Compound; Space group; System; Method; Remark; Theoretical minimum vertical band gap [eV]; observed
ordered In0.5Ga0.5Te; R3m; -; PBE+D4; doubtful: the gap is so narrow that the bands may be crossed or inverted; 0.126; -
Li3Sb; Fm-3m; -2.4% biaxial strain in the (111) plane; B3LYP; -; 3.649; Li3Sb (Fm-3m): smallest direct gap 3.1 eV (film, optical)
36R-ZnS; -; -; mBJ; -; 3.750; ZnS (β, F-43m): band gap 3.6 eV (0 K)
Ge2SiN4; Pm; under uniaxial strain of -2% in the [010] direction; DFT-LDA; -; 3.155; -
Mo3SnS8 (molybdenum tin sulfide); P-6m2; -; DFT-LDA; doubtful: the gap is so narrow that the bands may be crossed or inverted; 1.007; -
Cs2SrV4O12 (cesium strontium vanadium oxide); P4/mmm; -; DFT (PBEsol); -; 2.583; -
ordered Ge0.5Si0.5O2; Pmn21; -; PBEsol0; -; 5.969; -
stishovite (SiO2); P42/mnm; under uniaxial strain of -1.5% in the [100] direction; GW (G0W0 from PBE); -; 8.002; unstrained SiO2 (P42/mnm): optical gap 8.75 eV (single crystal, 290 K, optical absorption threshold)
Ba3ZrSn2O9 (barium zirconium tin oxide); P4/mmm; under uniaxial strain of +0.5% in the [001] direction; DFT (PBEsol); -; 1.723; -
InGaP2; Cm; at 1.5 GPa; PBE+D3; -; 1.126; InGaP2 (alloy, F-43m) at ambient pressure: band gap 1.9 eV (295 K)
ordered Si0.5Ge0.5; P-6m2; biaxially strained by -1.5% in the (10-10) plane; HSE06 hybrid DFT; -; 0.856; -
ordered MoS1.5Se0.5; -; 2D form; PBEsol+SOC; -; 1.523; -
β-BiI; C2/m; -; HSE06@PBE; -; 1.139; band gap 0.09 eV (ARPES)
WO3 (tungsten oxide); P4/nmm; under uniaxial strain of +1% in the [110] direction; GW (G0W0 from PBE); -; 1.126; unstrained WO3 (P21/c): smallest direct gap 3.5 eV (direct optical gap, photoelectrochemical)
Na2HgO2 (sodium mercury oxide); I4/mmm; +3.6% [100]/[001] shear strain; GW (G0W0 from PBEsol); -; 3.623; -
Cu2S; Pn-3m; -1.5% biaxial strain in the (001) plane; r2SCAN+D4; -; 1.524; Cu2S (γ (chalcocite), P21/c): smallest direct gap 1.7 eV (film, 300 K, transmission and reflection)
1T-HfS2; P-3m1; under uniaxial strain of -1% in the [1-100] direction; PBE+D3(BJ); -; 1.779; -
ordered AlP0.5As0.5; P3m1; biaxially strained by -3% in the (11-20) plane; DFT (PBEsol); -; 1.474; -
fluorite MgF2; Fm-3m; -; PBE0@PBE; -; 9.816; MgF2 (P42/mnm): band gap 12.0 eV
Mg4HfN4; P-43m; -; HSEsol; -; 3.913; -
ordered Zr0.5Ti0.5O2; I-4m2; -; GW (G0W0 from PBE); -; 4.158; Zr0.5Ti0.5O2 (alloy, Pbcn): band gap 3.65 eV (diffuse reflectance at room temperature)
Mg2CdSn5Se8; Pm; -; r2SCAN meta-GGA; -; 0.934; -
ZrC; R3m; -; DFT (PBEsol); -; 0.634; -
Cd6Te5Se; P31m; -; HSE06@PBE; -; 1.213; -